{"formula": "RbCaBr2I", "sg": "Pmma", "case": "on the lattice of CsCaBr2I", "xc": "MACE-MPA-0 (machine-learned potential)", "remark": "without LO-TO splitting", "highest phonon wavenumber at q = 0 (without LO–TO splitting) [cm^-1]": 183}
{"formula": "NiSi2 (nickel disilicide)", "sg": "Fm-3m", "case": "-3% [110] uniaxial strain, lateral dimensions fixed", "xc": "PET-MAD-S 1.6 (machine-learned potential)", "remark": "without LO-TO splitting", "highest phonon wavenumber at q = 0 (without LO–TO splitting) [cm^-1]": 369}
{"formula": "TiSiO4 (titanium orthosilicate)", "sg": "Cmmm", "case": "(001) plane strained biaxially by -1.5%", "xc": "rigid-ion Morse (force field)", "remark": "without LO-TO splitting", "highest phonon wavenumber at q = 0 (without LO–TO splitting) [cm^-1]": 981}
{"formula": "ScGaN2", "sg": "P3m1", "xc": "DFT (PBEsol)", "remark": "without LO-TO splitting", "highest phonon wavenumber at q = 0 (without LO–TO splitting) [cm^-1]": 675}
{"formula": "cubic barium titanate", "xc": "DFT (PBEsol)", "remark": "without LO-TO splitting", "highest phonon wavenumber at q = 0 (without LO–TO splitting) [cm^-1]": 464, "measured": "BaTiO3 (P4mm): highest zone-centre phonon 519 cm⁻¹ (polycrystal, Raman)"}
{"formula": "GaO3Y", "sg": "R32", "xc": "MACE-MPA-0 (machine-learned potential)", "remark": "without LO-TO splitting", "highest phonon wavenumber at q = 0 (without LO–TO splitting) [cm^-1]": 601}
{"formula": "3R-TaS2", "sg": "R3m", "xc": "rev-vdW-DF2", "remark": "without LO-TO splitting", "highest phonon wavenumber at q = 0 (without LO–TO splitting) [cm^-1]": 392, "measured": "TaS2 (2H, P63/mmc): highest zone-centre phonon 400 cm⁻¹ (Raman spectroscopy)"}
{"formula": "AsGa3P2", "sg": "P3m1", "case": "at a pressure of 2 GPa", "xc": "DFT (PBEsol)", "remark": "without LO-TO splitting", "highest phonon wavenumber at q = 0 (without LO–TO splitting) [cm^-1]": 376}